Calculations on GeSc$_{2}$Se$_{2}$Te$_{2}$ [Imm2] (external pressure of 1 GPa) with DFT-PBE yield a longest Ge bond length in the first coordination shell of 3.144 Å and a dilatation ΔV/V of -1.970 %. Calculations on NaLaFeTaO$_{6}$ [F$\bar{4}$3m] with DFT-PBEsol (remark: doubtful) yield a V/N of 12.1 A^3/atom. With WC, we obtain for scandium orthoaluminate (ScAlO$_{3}$) [R3c] a directional harmonic mean hole mass ⟨1/m$_{h}$*⟩⁻¹ of 1.071 m₀. Calculations on cadmium thiochromite thiospinel ((001)-plane biaxial strain: -1%) with PET-OMat-S (machine-learned potential) yield a V/N of 19.5 A^3/atom. When unstrained CdCr2S4 (Fd-3m) is measured, the volume is 19.05 Å³/atom (diffraction). With rev-vdW-DF2, we obtain for ordered GeS$_{0.5}$Se$_{0.25}$Te$_{0.25}$ [Pm] ((001)-plane biaxial strain: +1%) a total energy per atom referenced to zero strain of 1.197 meV/atom and a mean in-plane normal stress in the tension-positive convention of 0.850 GPa. With DFT-PBE, we obtain for HfTi3N4 [C2/m] an electronic density of states near the Fermi level (within about 0.2 eV) of 0.427 states/eV per atom. With PET-OMat-S (machine-learned potential), we obtain for RuTaO4 [Cmmm] a compression modulus of 215 GPa. Calculations on LiTiV$_{2}$O$_{6}$ [Cm] ((100)-plane biaxial strain: -2.4%) with DFT-PBEsol yield a length of lattice vector a of 12.56 Å, a lattice parameter b of 2.863 Å, a length of lattice vector c of 5.710 Å, a calculated density of 4.193 g/cm3, an average distance from each atom to its closest neighbor of 1.935 Å and a shortest Ti–neighbor distance in the first coordination shell of 1.876 Å.